Calculated properties

PdSi (palladium monosilicide) [P4/nmm]
functional: DFT-r2SCAN
DOS near EF (about ±0.2 eV): 0.234 states/eV per atom
average vF: 7.466 10⁵ m/s

AlFeMo(100) slab [I4mm], 4.2 Å thick film
functional: EAM (force field)
E_surf: 1.7 J/m^2

PbSi5C6 [P3m1], Al substituting for Si (site 3 of 5), 1 in 15
functional: DFT-PBE
lattice parameter a: 3.195 Å
c: 15.99 Å
average distance from the impurity site to the 4 nearest atoms: 2.031 Å
relative change in volume per atom: 0.717 %

AlAs3GaIn [P3m1]
functional: DFT-PBE
remark: doubtful
polycrystalline shear modulus in the Voigt-Reuss-Hill approximation: 30.90 GPa
modulus of elasticity (Hill average): 78.42 GPa
C11: 100.9 GPa
C12: 39.94 GPa
C13: 27.97 GPa
C33: 115.0 GPa

Au3CoCu2In6 [P2/m]
functional: WC
remark: doubtful: it includes the strain energy of another functional's geometry
excess enthalpy over a mechanical mixture of Cmmm CoAuIn2 and Cmmm CuAuIn2: -18.74 meV per atom

alpha-LiFeO2-type lithium indate
functional: PBE+rVV10L
calculated band-gap energy: 2.0 eV
expt.: optical gap 4.0 eV (from a Tauc plot, at an unstated temperature, by diffuse reflectance, on a powder)

ordered Hf0.5Ti0.5O2 [I-4m2], neutral titanium monovacancy (V_Ti), periodic cell with 30 atoms
functional: B3LYP
calculated gap between the highest occupied and lowest unoccupied levels: 2.795 eV

Al2CoPt(010) slab [Pmc2_1], 20.6 Å thick film
functional: DFT-PBEsol
mean NN distance: 2.429 Å
slab thickness d between the centres of the outermost atoms: 19.40 Å
minimum interatomic distance: 2.350 Å

Ge7Si4Sn3 [R3m], carbon substitutional on germanium (C_Ge) (site 2 of 7), 4.76% C substitution
functional: RPBE
calculated gap between the highest occupied and lowest unoccupied levels: 0.000 eV

AlAuGa(110) slab [F-43m], 6.4 Å thick film
functional: WC
work function φ: 4.5 eV

ordered Na0.5Li0.5CuO [Immm]
functional: PBEsol+U
CBM effective mass: 0.71 mₑ

α-SnO [P4/nmm], sheet, 4 layers
functional: PBE+D3(BJ)
cleavage energy: 0.6 J/m^2

As3GaIn2(100) slab [I-4m2], 4.2 Å thick film
functional: HSE03
CBM depth below vacuum: 3.7 eV

GeN8Si4Zr [F-43m]
functional: PET-OMAD-S (machine-learned potential)
transverse elastic wave velocity in the polycrystal: 4.917 km/s
Debye temperature derived from elastic moduli: 773.9 K

HfSSe [P3m1], two-dimensional crystal, 3 monolayers
functional: DFT (LDA)
hole conductivity effective mass (directional harmonic mean): 0.190 mₑ

Ti7CN6 [R-3m]
functional: DFT-PBEsol
DOS near EF (about ±0.4 eV): 0.377 states/eV per atom